Computed values

Ga2InScO6 (Cm, monoclinic), (001) plane strained biaxially by +2% / MACE-MPA-0 (machine-learned potential) / volume: 12.8 Å^3/atom
8H-ZnS (P63mc) / r²SCAN / volume: 19.6 Å^3/atom [lab value: volume 19.71 Å³/atom (8-layer polytype, diffraction)]
ordered Cu3Al0.5Ga0.5 (Pmm2, orthorhombic) / GGA-PBEsol / volume: 12.0 Å^3/atom
titania (P6422, hexagonal) / SevenNet-l3i5 (machine-learned potential) / volume: 20.2 Å^3/atom [lab value: TiO2 (P42/mnm): volume 10.39 Å³/atom (300 K, diffraction)]
Ni5Th (P6/mmm, hexagonal), (0001) plane strained biaxially by -0.75% / MACE-MPA-0 (machine-learned potential) / volume: 13.9 Å^3/atom [lab value: unstrained Ni5Th (P6/mmm): volume 13.96 Å³/atom (diffraction)]
TiZrSiGe (Pmmm, orthorhombic) / r²SCAN / volume: 17.1 Å^3/atom
Ni2NCl (P-4m2, tetragonal) / GGA-PBEsol / volume: 12.4 Å^3/atom
Al2Cu9Ru (P-3m1, trigonal) / r²SCAN / volume: 12.1 Å^3/atom